First-principles data

cubic BaTiO3 (Pm-3m), +0.8% biaxial strain in the (001) plane; GW (G₀W₀@PBE); computed electronic band gap 2.97 eV [experiment: unstrained BaTiO3 (Pm-3m): band gap = 3.41 eV (thermal gap from high-temperature equilibrium conductivity (above 600 C), conductivity minimum vs PO2)]
rhombohedral BiPFe2O6 (R3m, No. 160), in the ferromagnetic phase; DFT (LDA); computed electronic band gap 0.00 eV
monoclinic CdZnP2S6 (C2, No. 5); HSE06@PBE; computed electronic band gap 3.03 eV
monoclinic Y3ScSi6N8O6 (Cm, No. 8), uniaxially strained by -0.5% along [100]; DFT-PBEsol; computed electronic band gap 2.59 eV
Sn3SiGe4 (P3m1), -1.2% biaxial strain in the (11-20) plane; PBE0 (remark: doubtful: the step to a band edge, which was taken from another method's bands, may not hold here); computed electronic band gap 0.71 eV
orthorhombic SnPbZr2O6 (Pmm2, No. 25); HSE06@PBE; computed electronic band gap 2.51 eV
rhombohedral Bi2RuAlO6 (R3, No. 146), using the Bi2RuFeO6 cell parameters; PBE+U; computed electronic band gap 0.00 eV
cristobalite-type BAsO4 (I-4), +3% uniaxial strain along [110], other dimensions held; PBE0@PBE; computed electronic band gap 7.02 eV
monoclinic HfPtSe4 (P2/m, No. 10); DFT-HSE06; computed electronic band gap 0.53 eV
Ru (Im-3m), at 4 GPa; DFT-PBE; computed electronic band gap 0.00 eV [experiment: Ru (phase not stated) at ambient pressure: band gap = 0 eV (a metal, no gap)]
alpha-cobalt sulfate, under 1.5 GPa pressure; DFT-HSE06; computed electronic band gap 4.70 eV
trigonal SnSi5C6 (P3m1, No. 156), -3% axial strain along [1-100] at fixed cross-section; HSE06@PBE; computed electronic band gap 1.09 eV
Ge2SSe (R-3m), at 2 GPa; PW91; computed electronic band gap 0.00 eV [experiment: Ge2SSe (alloy, Pnma) at ambient pressure: band gap = 1.28 eV (optical absorption)]
alpha-germanium monosulfide, uniaxially strained by -1% along [010]; HSE06@PBE; computed electronic band gap 1.62 eV [experiment: unstrained GeS (orthorhombic layered, Pnma): band gap = 1.69 eV (80 K, optical absorption)]
Li5PS4Cl2 (Amm2), +1.5% uniaxial strain along [010]; GW (G₀W₀@PBE); computed electronic band gap 4.75 eV
orthorhombic BaSrZr2O6 (Amm2, No. 38), (001) plane strained biaxially by +2.4%; DFT-PBEsol; computed electronic band gap 2.96 eV
rhombohedral ScGaO3 (R-3, No. 148); DFT-r2SCAN; computed electronic band gap 4.90 eV
trigonal Ga2AlAs3 (P3m1, No. 156), +2% axial strain along [11-20] at fixed cross-section; DFT-PBEsol; computed electronic band gap 0.50 eV
monoclinic CdZnW2O8 (P2, No. 3), +2.4% axial strain along [100] at fixed cross-section; PBE0@PBE; computed electronic band gap 5.44 eV
monoclinic Ti4S3Se3Te2 (Pm, No. 6); PBE+D3(BJ); computed electronic band gap 0.00 eV
trigonal KAgBr2 (P-3m1, No. 164), (0001) plane strained biaxially by +0.75%; HSE06@PBE; computed electronic band gap 3.57 eV
orthorhombic hafnium silicate (Fmmm, No. 69); HSE06@PBE; computed electronic band gap 5.90 eV [experiment: HfSiO4 (amorphous): band gap = 6.0 eV]
tetragonal SnGeO4 (P-421m, No. 113); DFT-HSE06; computed electronic band gap 2.83 eV
trigonal PbSi3C4 (P3m1, No. 156); GLLB-SC; computed electronic band gap 0.78 eV